Calculated properties

At the DFT-HSE06 level, Ba$_{4}$Hf$_{3}$PoO$_{12}$ (R$\bar{3}$) shows a volume of 15.1 Å³ per atom.
According to r2SCAN+rVV10, cesium nickel fluoride (CsNiF$_{5}$) (Immm) has a volume of 15.3 Å³ per atom.
At the DFT-r2SCAN level, intermetallic NaSn$_{5}$ (P$\bar{4}$2$_{1}$m) shows a volume of 30.0 Å³ per atom.
At the r2SCAN+rVV10 level, PdCl3 (Immm) shows a volume of 21.6 Å³ per atom.
At the r2SCAN+rVV10 level, thallium lanthanum tin telluride (TlLaSnTe$_{3}$) (Imm2) shows a volume of 35.2 Å³ per atom.
According to DFT-PBE, intermetallic Cs$_{3}$In$_{4}$Bi$_{4}$ (I4/mmm) has a volume of 42.4 Å³ per atom.
According to DFT-HSE06, molybdenum rhenium aluminum boride (MoRe$_{3}$Al$_{2}$B$_{4}$) (Amm2) has a volume of 10.4 Å³ per atom.
At the DFT-r2SCAN level, Dy$_{3}$AgGeS$_{7}$ (P6$_{3}$) shows a volume of 20.8 Å³ per atom.
According to DFT-r2SCAN, lithium nitride (LiN) (Immm) has a volume of 9.0 Å³ per atom.
According to r2SCAN+rVV10, cesium lead oxide (Cs$_{2}$Pb$_{2}$O$_{3}$) (Cmcm) has a volume of 26.2 Å³ per atom.
At the DFT-r2SCAN level, Be2Br3F (P-31m) shows a volume of 24.1 Å³ per atom.
According to DFT-r2SCAN, Rh2BeSi2 (P-3m1) has a volume of 13.1 Å³ per atom.
At the r2SCAN+rVV10 level, LiCeNH$_{2}$ (Cmcm) shows a volume of 12.3 Å³ per atom.
At the DFT-r2SCAN level, dimagnesium titanate (Imma) shows a volume of 10.7 Å³ per atom.
At the DFT-r2SCAN level, La$_{2}$ThO$_{4}$F$_{2}$ (P$\bar{3}$m1) shows a volume of 15.5 Å³ per atom.
According to DFT-HSE06, NaBeH3 (R-3c) has a volume of 11.9 Å³ per atom.
According to r2SCAN+rVV10, Ga$_{2}$SiF$_{6}$ (P$\bar{3}$m1) has a volume of 13.3 Å³ per atom.
At the r2SCAN+rVV10 level, sodium barium antimonide (NaBaSb) (Pnma) shows a volume of 34.5 Å³ per atom.
According to DFT-r2SCAN, lithium palladium hydride (Li$_{3}$Pd$_{2}$H$_{5}$) (Immm) has a volume of 9.0 Å³ per atom.
According to DFT-r2SCAN, lithium lutetium oxide (LiLuO$_{2}$) (I4$_{1}$/amd) has a volume of 11.9 Å³ per atom.
According to DFT-r2SCAN, actinium bismuth telluride (AcBiTe) (Pnma) has a volume of 36.0 Å³ per atom.
According to DFT-r2SCAN, Hf3Zr3TcBi2 (P-62m) has a volume of 22.3 Å³ per atom.
According to HSE06+D3, lithium magnesium gallium arsenide (LiMgGa$_{3}$As$_{4}$) (P$\bar{4}$3m) has a volume of 21.0 Å³ per atom.
Experiment gives Nb5Ga4 (P63/mcm) a volume of 16.60 Å³/atom (diffraction). According to DFT-r2SCAN, intermetallic Nb$_{5}$Ga$_{4}$ (P6$_{3}$/mcm) has a volume of 16.6 Å³ per atom.
In the lab, YNi2Si2 (I4/mmm) shows a volume of 14.97 Å³/atom (diffraction). At the DFT-r2SCAN level, yttrium nickel silicide (YNi$_{2}$Si$_{2}$) (I4/mmm) shows a volume of 14.8 Å³ per atom.
According to DFT-r2SCAN, BaAuGe (Imm2) has a volume of 27.5 Å³ per atom.
According to r2SCAN+D4, GaAlTe2 (R3m) has a volume of 31.0 Å³ per atom.
At the DFT-r2SCAN level, YBiNb2O8 (C2) shows a volume of 12.8 Å³ per atom.
At the DFT-r2SCAN level, PbP (R3m) shows a volume of 28.9 Å³ per atom.
According to r2SCAN+rVV10, IrTeI (P2$_{1}$/m) has a volume of 27.9 Å³ per atom.
When AgTcO4 (I41/a) is measured, the volume is 13.84 Å³/atom (100 K, diffraction). According to DFT-r2SCAN, scheelite-type AgTcO4 (I41/a) has a volume of 13.5 Å³ per atom.
At the DFT-r2SCAN level, potassium tantalum niobium oxide (K$_{2}$TaNbO$_{6}$) (R3m) shows a volume of 12.8 Å³ per atom.